Computed values

Compound  Symmetry  System  Method  Remark  Result  measured
Pb4Sn3S5Se2  Cm, monoclinic  -  HISS  -  theoretical width of the largest electronic gap close to EF 0.417 eV; theoretical HOMO-LUMO energy gap ΔEHL 0.417 eV  -
Sr6SiSn2  P-62m, hexagonal  (10-10)-oriented surface, 14.9 Å thick film  GGA-PBEsol  -  surface formation energy 0.64 J/m^2  -
CsAcS2  R3m  (11-20) surface, 8.8 Å film  mBEEF  -  theoretical smallest direct gap 2.891 eV  -
Mg3RuRh2Sn3  P-62m  -  r2SCAN+D3(BJ)-ATM  doubtful  DOS within ~0.2 eV of EF 0.382 states/eV per atom  -
YGa3Al2  P-3m1, trigonal  (10-10)-oriented surface, 7.8 Å thick film  r2SCAN+SOC  -  DOS within ~0.2 eV of EF 0.326 states/eV per atom  -
Cs2Pt3Te4  Fmmm, orthorhombic  (110)-oriented surface, 12.1 Å thick film  SOGGA  -  E_vac − EF 3.87 eV  -
Zr2CrN3  Immm, orthorhombic  (010)-oriented surface, 9.0 Å thick film  HSE  -  magnetic moment 0.46 μ_B/atom  -
Cd2SnGeAs4  I-4  (100) surface, 6.0 Å film  r²SCAN  -  avg. NN distance rNN 2.528 Å; slab thickness d between the centres of the outermost atoms 5.750 Å; minimum distance between any two atoms 2.436 Å  -
Mg2PtGaO6  R3, rhombohedral  -  BEEF-vdW  -  DOS within ~0.4 eV of EF 0.451 states/eV per atom  -
SrZnOTe  P63mc  (11-20) surface, 10.4 Å film  N12  -  ionisation energy 4.39 eV  -
CaMgGa2  Fm-3m  Mn substituting for Mg, 1 in 8  r²SCAN  -  cell length a 6.942 Å; ⟨dNN⟩ (dopant site, 8-fold coordination) 2.923 Å; atomic volume change ΔΩ/Ω0 -1.139 %  -
Sr3ScTa2O9  P-3m1, trigonal  Sr-site Ba (site 2 of 2), 1-in-6 replacement  N12  -  DOS within ~0.4 eV of EF 0.194 states/eV per atom  -
Y2RhSn  P2_1/m, monoclinic  (010)-oriented surface, 5.8 Å thick film  HSE  doubtful: it includes the strain energy of another functional's geometry  surface formation energy 1.21 J/m^2  -
KCO2H  Cmcm, orthorhombic  (100)-oriented surface, 11.7 Å thick film  HLE17  -  theoretical band gap Eg 5.17 eV  -
Pt2Si  I4/mmm, tetragonal  Pt-site Zn, 1-in-16 replacement  AM05  doubtful: it includes the strain energy of another functional's geometry  ΔE_sub 1.58 eV  -
PtGaSi  F-43m, cubic  Si-site Pb, 1-in-8 replacement  SevenNet-l3i5 (machine-learned potential)  -  ΔE_sub 1.08 eV  -
cubic Hf3N4  I-43d, cubic  Hf-site Li, 1-in-12 replacement  LDA+U  doubtful  net magnetic moment of the simulation cell (spin only) 0.259 Bohr magnetons; highest spin magnetic moment among all atomic sites 0.038 Bohr magnetons  -
SrRu2O6  P-31m, trigonal  O-site C, x_C = 16.7%  B3LYP  doubtful: the moment doesn't fit the electron count, so bands are partly filled on this k-mesh  theoretical width of the largest electronic gap close to EF 0.329 eV; theoretical HOMO-LUMO energy gap ΔEHL 0.000 eV; net magnetic moment of the simulation cell (spin only) 0.667 Bohr magnetons; highest spin magnetic moment among all atomic sites 0.275 Bohr magnetons  undoped SrRu2O6 (P-31m): band gap = 0.4 eV (single crystal, 10 K, Ru L3 RIXS)
TaNbWSi6  Fmm2, orthorhombic  -  GGA-PBEsol  -  Debye temperature ΘD from the average sound velocity 608.4 K  -
Y2CuGa  -  (110) film, about 7 Å thick, with In for the outermost Ga  SOGGA  doubtful  DOS within ~0.2 eV of EF 0.668 states/eV per atom  -
KNbO3  Amm2  Ba substituting for K, 1 in 6  HSE  -  ΔE_sub -1.81 eV  -
SrGa2Te4  Cccm, orthorhombic  Sr-site Ba, 1-in-4 replacement  SG4  doubtful: it includes the strain energy of another functional's geometry  ΔE_sub -0.28 eV  -
MgIr2In  Fm-3m, cubic  (110)-oriented surface, 11.1 Å thick film  r2SCAN-L  -  E_vac − EF 4.53 eV  -
NbVAl2  P4/mmm  neutral Al vacancy, 32-atom cell  r²SCAN  -  average nearest-neighbor outward relaxation at the defect site -0.010 Å; maximum change in position of a host atom 0.073 Å  -